ordered In0.25Al0.75P0.5As0.5 [Pm] | SevenNet-0 (machine-learned potential) | mean atomic volume 23.3 Å³ per atom
SnC [F-43m], on the lattice of TiC | HSE06 hybrid DFT (remark: doubtful: the pseudopotential, basis or grid may have caused an error) | computed minimum direct band gap 4.472 eV
Sr3CoIrO6 [C2/c] | r2SCAN meta-GGA | net magnetization 0.36 μ_B/atom
AgAlO2 [P63/mmc], +1% biaxial strain in the (0001) plane | GGA-PBEsol | conduction-band effective mass 0.50 m_0
Mg2CdO3 [Immm], biaxial ε∥ = +1.5%, (001) plane | GGA-PBEsol | maximum first-shell Cd–neighbour separation r_max 2.327 Å | perpendicular strain ε⊥ along the (001) normal -0.921 %
Hg4Cr2As3I3 [Pm], spins alternating (010) planes | GGA-PBEsol | net magnetization 0.12 μ_B/atom
CoNiAl2 [Fm-3m] | MACE-MPA-0 (machine-learned potential) | compression modulus 177 GPa
ordered Hf0.25Ti0.75N [Cmmm], biaxial ε∥ = +3%, (100) plane | r2SCAN meta-GGA | maximum first-shell Ti–neighbour separation r_max 2.225 Å | perpendicular strain ε⊥ along the (100) normal -1.683 %
InBSb2 [R3m] | optB88-vdW | near-Fermi-level density of states (DOS, window half-width ≈ 0.2 eV) 0.193 states/eV per atom | VRH shear modulus G 21.81 GPa | Hill Young's modulus EH 56.84 GPa | elastic constant C11 68.14 GPa | elastic constant C12 33.09 GPa | elastic constant C13 32.44 GPa
BaAlGeH [P3m1], ε_[0001] = -2.25%, uniaxial | r2SCAN meta-GGA | computed band gap Eg 0.95 eV
ideal beta-cristobalite GeO2 | MACE-MPA-0 (machine-learned potential) | mean atomic volume 21.4 Å³ per atom [expt.: GeO2 (P42/mnm): volume = 9.20 Å³/atom (diffraction)]
Bi2S3 [R-3m], ε_[11-20] = +1%, uniaxial | CHGNet 0.3.0+D3(BJ) (machine-learned potential) | strain energy Es 0.069 meV atom⁻¹ | uniaxial normal stress (compression negative) 0.048 GPa
Au3PS3 [R3c], on the lattice of Ag3PS3 | r2SCAN meta-GGA | computed band gap Eg 1.85 eV
PbZrO3 [P4mm], biaxial ε∥ = +0.75%, (100) plane | GGA-PBE | c-axis lattice parameter 4.351 Å | ρ 7.607 g/cm^3 | nearest-neighbor distance averaged over all atoms 2.149 Å | distance from lead to the closest atom in its first coordination shell 2.569 Å | maximum first-shell Pb–neighbour separation r_max 2.580 Å | perpendicular strain ε⊥ along the (100) normal -0.499 % [expt.: unstrained PbZrO3 (Pbam): density = 8.3 g/cm³]
SnSiO4 [F-43m] | GGA-PBEsol | mean atomic volume 22.4 Å³ per atom
TaWN2 [P-6m2] | GGA-PBE | near-Fermi-level density of states (DOS, window half-width ≈ 0.2 eV) 0.401 states/eV per atom | average electron speed at the Fermi level 5.761 10⁵ m/s
KRbMn2O3 [R-3m] | GGA-PBEsol (remark: not the ground state) | computed band gap Eg 0.00 eV
LaRu2Ge2 [I4/mmm], +2% biaxial strain in the (110) plane | GGA-PBE | computed band gap Eg 0.00 eV
CuVO2S [P4/mmm], in the CdVO2S lattice | GGA-PBE | nearest-neighbor distance averaged over all atoms 2.161 Å | mean distance between the copper site and the 4 closest atoms 2.637 Å
ZnSiO3 [R32], -1% biaxial strain in the (0001) plane | GGA-PBEsol | mean atomic volume 8.8 Å³ per atom [expt.: unstrained ZnSiO3 (C2/c): volume = 11.05 Å³/atom (diffraction)]
ordered Hg0.75Zn0.25Te [P-4m2], biaxial ε∥ = +1.2%, (001) plane | PET-OMAD-S (machine-learned potential) | strain energy Es 1.203 meV atom⁻¹ | mean in-plane normal stress in the tension-positive convention 0.474 GPa
CdMgS2 [P3m1] | PBE+D3(BJ) (remark: doubtful: the cell isn't fully relaxed) | computed minimum direct band gap 1.733 eV
SrSnO3 [Pm-3m], in the SrRuO3 lattice | HSEsol | computed band gap Eg 4.32 eV [expt.: unstrained SrSnO3 (orthorhombic perovskite, Pnma): band gap = 4.27 eV (indirect)]
Fe2PdNiB2 [Cm] | GGA-PBEsol | a 7.264 Å | lattice parameter b 4.343 Å | c-axis lattice parameter 7.206 Å | ρ 8.719 g/cm^3 | nearest-neighbor distance averaged over all atoms 2.109 Å | interaxial angle β in the conventional cell 90.16 °
Mg4PI5 [P-62m] | r2SCAN meta-GGA (remark: without LO-TO splitting) | highest optical phonon frequency at Γ 391 cm^-1
zincblende CdS, at 1 GPa | GGA-PBE | mean atomic volume 25.6 Å³ per atom [expt.: CdS (F-43m) at ambient pressure: volume = 24.81 Å³/atom (diffraction)]
ScTi2FeO6 [R3] | r2SCAN meta-GGA | net magnetization 0.30 μ_B/atom
ordered MoSe0.25Te1.75 [P3m1], ε_[1-100] = -0.5%, uniaxial | GGA-PBEsol (remark: doubtful: the k-points may have missed a band edge, or a crossing of bands) | computed band gap Eg 0.46 eV
CoPtPdNi [Cmmm], ε_[001] = +1%, uniaxial | WC | net magnetization 0.80 μ_B/atom
CuAl5 [P-3m1], uniaxial strain ∥ [0001]: -4.5%, transverse dimensions constant | MACE-MPA-0 (machine-learned potential) | strain energy Es 12.11 meV atom⁻¹ | uniaxial normal stress (compression negative) -5.961 GPa
Pb2InSbO6 [P4/mmm] | GGA-PBEsol | lowest zone-centre optic mode frequency (negative when imaginary) -121.8 cm^-1
La2YLuO6 [P3m1], ε_[0001] = +0.5%, uniaxial | MACE-MPA-0 (machine-learned potential) | mean atomic volume 15.0 Å³ per atom